First-principles data

YCd2SbO6 (space group R3, No. 146), on the lattice of YCd2AsO6 by DD-RSH-CAM => computed minimum direct band gap 5.369 eV
Sc2Si2Se7 (space group C2/m, No. 12) by r²SCAN => computed minimum direct band gap 1.329 eV
Li4BaSb2 (space group R-3m, No. 166) by DD-r²SCANH => computed minimum direct band gap 1.999 eV
Cs2SrMg2S4 (space group C2/m) by HSE06 => computed minimum direct band gap 3.746 eV
ordered Ti0.25Zr0.75S0.25Se1.75 (space group P3m1, No. 156) by rVV10 (remark: doubtful: the gap is so narrow that the bands may be crossed or inverted) => computed minimum direct band gap 0.225 eV
HfSiC2 (space group Pmc21, No. 26), -2.4% biaxial strain in the (001) plane by HSE06 => computed minimum direct band gap 1.007 eV, energy relative to the unstrained structure 15.45 meV per atom, average in-plane stress (σxx + σyy)/2 (tensile > 0) -7.812 GPa
BeZnSn2As4 (space group I-42m, No. 121) by HISS => computed minimum direct band gap 1.244 eV
ordered In0.5Ga0.5Se (space group P3m1, No. 156), at 1 GPa by DD-PBE0 => computed minimum direct band gap 1.228 eV
ordered Mg0.5Zn0.5O (space group P-4m2, No. 115), +2% biaxial strain in the (001) plane, other dimensions held by B3LYP => computed minimum direct band gap 3.754 eV [measured: Mg0.5Zn0.5O (alloy, P63mc): band gap 4.5 eV (film)]
barium orthovanadate (space group R-3m, No. 166), at 4 GPa by HSE06 => computed minimum direct band gap 5.616 eV [measured: Ba3V2O8 (R-3m) at ambient pressure: band gap 3.8 eV (powder, diffuse reflectance)]
ordered Mg0.25Cd0.75S0.5Te0.5 (space group Pm, No. 6) by vdW-DF3-opt1 => computed minimum direct band gap 0.484 eV
NaScBi2O6 (space group R3, No. 146), -3% biaxial strain in the (0001) plane by WC => computed minimum direct band gap 1.031 eV
rubidium hexachlorozirconate (space group R-3, No. 148) by SG4 => computed minimum direct band gap 3.602 eV
silicon carbide (space group P42/mnm, No. 136) by r²SCANh => computed minimum direct band gap 3.920 eV [measured: SiC (3C, F-43m): smallest direct gap 6.0 eV (298 K)]
ScMoN3 (space group Cmcm, No. 63) by r²SCAN => computed minimum direct band gap 0.764 eV
TiSnPtS6 (space group R3), +2.4% biaxial strain in the (0001) plane, other dimensions held by HSE06+D3(BJ) => computed minimum direct band gap 1.424 eV, energy relative to the unstrained structure 12.27 meV per atom, average in-plane stress (σxx + σyy)/2 (tensile > 0) 4.030 GPa